crystal	symmetry	theory	remark	formation energy [eV/atom]	measured
Zn3CdGe4As6Sb2	P1	SevenNet-0 (machine-learned potential)	-	-0.10	-
LaAu2AlO4	C2/m	SevenNet-l3i5 (machine-learned potential)	-	-1.88	-
CdScPS	R3m	RPA@r2SCAN	-	-1.00	-
rhombohedral AsSbSeTe2	R3m	HSE06+D3(BJ)	doubtful: it includes the strain energy of another functional's geometry	-0.06	-
monoclinic PbSe5Sn4	C2/m	DFT (r2SCAN)	-	-0.46	-
trigonal CuMgO6Zn4	P3	DFT (r2SCAN)	doubtful: it includes the strain energy of another functional's geometry	-1.65	-
rhombohedral BiCa3O6	R-3	SevenNet-l3i5 (machine-learned potential)	-	-2.06	-
Heusler Co2SiV	-	PET-OMat-S (machine-learned potential)	-	-0.43	-
Gd2Ni8PbGe	Immm	PET-OMat-S (machine-learned potential)	-	-0.33	-
monoclinic I6MgSn2	C2/m	rev-vdW-DF2	-	-1.00	-
triclinic C8H6N2O2S4	P-1	HSE06+D3(BJ)	doubtful: it includes the strain energy of another functional's geometry	-0.18	-
DyPtPb	F-43m	MS-B86bl	not the ground state	-0.73	-
trigonal C8Si5Ti3	P3m1	DFT (r2SCAN)	-	-0.26	-
monoclinic As2BiSbSe2Te4	Pm	DFT-LDA	doubtful: it includes the strain energy of another functional's geometry	-0.07	-
orthorhombic AlCo5NbTi	Pmm2	PET-OMat-S (machine-learned potential)	-	-0.30	-
orthorhombic AgCu6Ni2Sn3	Imm2	DFT (r2SCAN)	-	0.04	-
Mg6MnO8	Fm-3m	vdW-DF2	doubtful: it includes the strain energy of another functional's geometry	-2.95	-
hexagonal CaGeZn	P63/mmc	SevenNet-l3i5 (machine-learned potential)	-	-0.54	-
rhombohedral Bi4Ir4S3Te	R3	hybrid DFT (HSE06)	-	-0.37	-
KCdCO3F	P-6m2	DFT-LDA	-	-1.91	-
antifluorite Mg2Si	-	DFT (PBEsol)	-	-0.16	formation enthalpy -67 kJ/mol, or -0.23 eV/atom
tetragonal Ge2Hf2Ir	P4/mbm	vdW-DF-cx	doubtful: it includes the strain energy of another functional's geometry	-0.77	-
Cu4ZrSnS6	Cm	MACE-MPA-0 (machine-learned potential)	-	-0.56	-
orthorhombic Cd2O4SnZn	Imm2	r2SCAN+D3(BJ)	doubtful: it includes the strain energy of another functional's geometry	-1.12	-
tetragonal OSSb	I4/mmm	DFT (r2SCAN)	-	-0.71	-
hexagonal La2O6ScY	P-6m2	hybrid DFT (HSE06)	-	-3.40	-
hexagonal CoGeY	P63/mmc	hybrid DFT (HSE06)	doubtful: it includes the strain energy of another functional's geometry	-0.37	-
orthorhombic Cd3Hg2Se4Te	Imm2	DFT-LDA	-	-0.36	-
tetragonal Ga2In3P5	P4/mmm	hybrid DFT (HSE06)	doubtful: it includes the strain energy of another functional's geometry	0.12	-
tetragonal Mo3V4	I4/mmm	PET-OMat-S (machine-learned potential)	-	-0.09	-
tetragonal Ga2LiSc2	P4/mbm	DFT-LDA	doubtful: it includes the strain energy of another functional's geometry	-0.48	-
hexagonal Ge3Mg3Pd2Ru	P-62m	PET-OMAD-S (machine-learned potential)	-	-0.51	-